Simulation summary

Compound & Symmetry & Case & experiment & Method & Remark & Result \\
\hline
trigonal Cu-Au-Ni-Sn compound CuAuNiSn2 & P3m1, trigonal & - & - & TM & - & energy of formation -0.20 eV per atom \\
orthorhombic CdIP & Cmcm, orthorhombic & - & - & rVV10 & - & volume 31.7 Å³ per atom \\
monoclinic C8H6N2S6 & P21/c, monoclinic & at 1 GPa & C8H6N2S6 (P21/c) at ambient pressure: volume 13.60 Å³/atom (150 K, diffraction) & PET-OMat-S+D3(BJ) (machine-learned potential) & - & volume 12.2 Å³ per atom \\
tetragonal Ba-Y-Bi compound BaYBi & I4/mmm, tetragonal & - & - & HSE12s & - & calculated band gap 0.00 eV \\
MnRuRhGa & R3m & at 12 GPa & - & rMS-RPBEl & - & density of states within about 0.4 eV of the Fermi level 0.527 states/eV per atom; largest spin moment on one atom 3.225 μB \\
monoclinic Ti-Ir-Al compound Ti2IrAl5 & C2/m, monoclinic & - & - & HSE06 & - & density of states within about 0.2 eV of the Fermi level 0.341 states/eV per atom \\
tetragonal Mg-Pt-In compound Mg4Pt3In & P4/mmm, tetragonal & - & - & r²SCAN & - & energy of formation -0.73 eV per atom \\
cubic Cr-Ir compound CrIr7 & Fm-3m, cubic & +1.5% biaxial strain in the (111) plane & - & PBEsol & - & density of states within about 0.2 eV of the Fermi level 0.904 states/eV per atom; spin polarisation near the Fermi level 13.83 %; largest spin moment on one atom 1.979 μB; magnetocrystalline anisotropy per volume (positive for an easy axis) 0.023 MJ/m³; orbital moment of the most magnetic element 0.084 μB; energy relative to the unstrained cell 14.53 meV/atom \\
orthorhombic La5Bi4As (lanthanum bismuth arsenide) & Immm, orthorhombic & - & - & SevenNet-0 (machine-learned potential) & - & shear modulus (Hill average) 19.65 GPa; Young's modulus (Hill average) 52.15 GPa; Poisson's ratio (Hill average) 0.327; longitudinal speed of sound in a polycrystal 3.188 km/s; transverse speed of sound in a polycrystal 1.615 km/s; elastic Debye temperature 164.2 K \\
TiNb2Ru4Al & R3m & R3m order with 50% unlike pairs & - & SevenNet-l3i5 (machine-learned potential) & - & volume 15.1 Å³ per atom \\
Cu2HfSSe2 & C2/m & -2.4% uniaxial strain along [010] & - & HSE06 & - & lattice constant a 18.89 Å; lattice constant b 3.728 Å; lattice constant c 6.889 Å; density 6.809 g/cm³; mean distance to the nearest neighbour 2.400 Å; shortest distance from Se to its first shell of neighbours 2.394 Å \\
rhombohedral Ba6MoWO12 (barium molybdenum tungsten oxide) & R-3, rhombohedral & -1% biaxial strain in the (10-10) plane & - & r²SCAN & doubtful & mean electron mass 1.61 electron masses \\